Computed values

LDA gives Ca2AuPd (P4/mmm) (remark: without LO-TO splitting) a highest optical phonon frequency at Γ of 219 1/cm.

r²SCAN predicts that tetragonal CoMn<sub>2</sub>Ni (P4/mmm) (on the lattice of CoPt2Ni) (remark: without LO-TO splitting) has a highest optical phonon frequency at Γ of 281 1/cm.

r²SCAN gives rhombohedral BeCd<sub>3</sub>SeTe<sub>3</sub> (R3m) (remark: without LO-TO splitting) a highest optical phonon frequency at Γ of 483 1/cm.

PET-OMat-S (machine-learned potential) predicts that hexagonal NaAlSbH (P6<sub>3</sub>mc) (on the lattice of NaAlAsH) (remark: without LO-TO splitting) has a highest optical phonon frequency at Γ of 1691 1/cm.

GGA-PBEsol gives tetragonal TlInSeCl<sub>6</sub> (I-4) (-2.4% uniaxial strain along [001], other dimensions held) (remark: without LO-TO splitting) a highest optical phonon frequency at Γ of 295 1/cm.

GGA-PBEsol gives tetragonal SrYAl<sub>4</sub> (I-4m2) (remark: without LO-TO splitting) a highest optical phonon frequency at Γ of 402 1/cm.

MACE-MPA-0 (machine-learned potential) gives hexagonal TiCuIn (P6<sub>3</sub>/mmc) (remark: without LO-TO splitting) a highest optical phonon frequency at Γ of 207 1/cm.

GGA-PBEsol gives TaNO (C2/m) (+2.4% biaxial strain in the (100) plane, other dimensions held) (remark: without LO-TO splitting) a highest optical phonon frequency at Γ of 903 1/cm. In the lab, unstrained TaNO (P21/c) shows a highest zone-centre phonon of 835 cm⁻¹ (powder, Raman at ambient conditions).

HSE gives CsCaScF6 (P-6) (remark: without LO-TO splitting) a highest optical phonon frequency at Γ of 446 1/cm.

r²SCAN gives rhombohedral ordered Cd<sub>0.75</sub>Mg<sub>0.25</sub>S<sub>0.5</sub>Se<sub>0.5</sub> (R3m) (remark: without LO-TO splitting) a highest optical phonon frequency at Γ of 360 1/cm.

r2SCAN+rVV10 predicts that trigonal HfMoTi<sub>2</sub>S<sub>8</sub> (P3m1) (remark: without LO-TO splitting) has a highest optical phonon frequency at Γ of 396 1/cm.

r²SCAN gives SrZn2GaSi (I4mm) (remark: without LO-TO splitting) a highest optical phonon frequency at Γ of 313 1/cm.